First-principles data

* chromium(III) sulphate (space group R-3): vdW-DF-cx volume per atom 12.3 Å^3/atom [experimental value: volume 12.30 Å³/atom (diffraction)]
* CsCl-type CsI (space group Pm-3m): RPBE εs 14.8 [experimental value: static permittivity 6.32 (4.2 K)]